{"formula": "AuTa4C2P", "sg": "P-6m2, #187", "xc": "DFT (r2SCAN)", "bulk resistivity at room temperature [uOhm cm]": 32}
{"formula": "Cu5Ti", "sg": "F-43m, #216", "xc": "DFT-PBEsol", "bulk resistivity at room temperature [uOhm cm]": 77}
{"formula": "AlLa2Si", "sg": "Pmc21, #26", "xc": "DFT-PBEsol", "bulk resistivity at room temperature [uOhm cm]": 93}
{"formula": "CuMo3Ti4", "sg": "Pmmm, #47", "xc": "DFT-PBEsol", "bulk resistivity at room temperature [uOhm cm]": 34}
{"formula": "Zn3Ca2", "sg": "Immm, #71", "xc": "DFT-PBEsol", "bulk resistivity at room temperature [uOhm cm]": 19}
{"formula": "NiRhTa", "sg": "P63/mmc, #194", "xc": "DFT (r2SCAN)", "bulk resistivity at room temperature [uOhm cm]": 25}
{"formula": "SnNi3", "sg": "I4/mmm, #139", "xc": "DFT-PBEsol", "bulk resistivity at room temperature [uOhm cm]": 7, "experiment": "SnNi3 (P63/mmc): resistivity 6.5 μΩ cm (single crystal, 300 K, resistivity with current along c)"}
{"formula": "Sc3C", "sg": "R-3c, #167", "xc": "DFT-PBEsol", "remark": "doubtful", "bulk resistivity at room temperature [uOhm cm]": 153}
{"formula": "Ta5V3", "sg": "P4/mmm, #123", "xc": "DFT-PBEsol", "bulk resistivity at room temperature [uOhm cm]": 24}
{"formula": "Ti2Al3", "sg": "C2/m", "xc": "DFT-PBEsol", "bulk resistivity at room temperature [uOhm cm]": 64}
{"formula": "Al2VTi5C4", "sg": "P-3m1, #164", "xc": "DFT (r2SCAN)", "bulk resistivity at room temperature [uOhm cm]": 22}
{"formula": "TiMo2Al", "sg": "F-43m", "xc": "DFT (r2SCAN)", "bulk resistivity at room temperature [uOhm cm]": 72}
{"formula": "InPd2Ca2", "sg": "Immm, #71", "case": "using the Ca2Pd2Ag cell parameters", "xc": "DFT (r2SCAN)", "bulk resistivity at room temperature [uOhm cm]": 13}
{"formula": "zirconium monoarsenide", "sg": "R3m, #160", "xc": "DFT-PBEsol", "remark": "doubtful", "bulk resistivity at room temperature [uOhm cm]": 43, "experiment": "ZrAs (P63/mmc): resistivity 393 μΩ cm (powder, 300 K, four-lead)"}